Simulation summary

According to SevenNet-l3i5 (machine-learned potential), YAlO3 (R3) has a volume per atom of 12.4 A^3/atom. Experiment gives YAlO3 (P63/mmc) a volume of 12.34 Å³/atom (diffraction).
According to DFT (PBEsol), rhombohedral NbTiCGe (R3m) has a volumetric mass density of 6.831 g/cc, a mean NN distance of 2.284 angstrom, an a-axis length of 3.084 angstrom, a c-axis lattice parameter of 19.96 angstrom and an average of the 12 shortest interatomic distances from the Ge site of 2.939 angstrom.